DFT results

Compound & Symmetry & Case & Functional & Remark & Maximum zone-center phonon frequency (no LO-TO splitting) [cm^-1] & measured \\
\hline
HfCl4 & P2/c & - & PBE+D3(BJ) & without LO-TO splitting & 385 & - \\
barium carbonate (BaCO3) & R3m, #160 & - & PBEsol & without LO-TO splitting & 1402 & BaCO3 (Pnma): highest zone-centre phonon 1520 cm⁻¹ (unpolarised Raman) \\
ReNbB4 & P-6m2, #187 & - & SevenNet-l3i5 (machine-learned potential) & without LO-TO splitting & 956 & - \\
VGaC2 & R3m, #160 & on the lattice of AlVC2 & PBE & without LO-TO splitting & 795 & - \\
plattnerite (plumbic oxide) & - & -3% uniaxial strain along [001] & PW91 & without LO-TO splitting & 571 & unstrained PbO2 (P42/mnm): highest zone-centre phonon 653 cm⁻¹ (Raman) \\
MoNi6Si6 & P6/mmm, #191 & +1.2% biaxial strain in the (0001) plane & PBE & without LO-TO splitting & 453 & - \\
Hg2SSe & P3m1 & on the lattice of Cd2SSe & PET-OMAD-S (machine-learned potential) & without LO-TO splitting & 253 & - \\
cuprite (red copper oxide) & - & -3% uniaxial strain along [111] & PBE+D3 & without LO-TO splitting & 630 & unstrained Cu2O (cuprite, Pn-3m): highest zone-centre phonon 605 cm⁻¹ (single crystal, infrared reflectance with Kramers-Kronig transformation) \\
SrPbTi2O6 & Pmm2 & - & MACE-MPA-0 (machine-learned potential) & without LO-TO splitting & 744 & - \\
ordered InSe0.5S0.5 & R3m, #160 & at 2 GPa & PBE+D3(BJ) & without LO-TO splitting & 273 & - \\
Al2NP & P3m1, #156 & - & MACE-MPA-0 (machine-learned potential) & without LO-TO splitting & 642 & - \\
Ni6PtMn & P4/mmm, #123 & - & MACE-MPA-0 (machine-learned potential) & without LO-TO splitting & 240 & - \\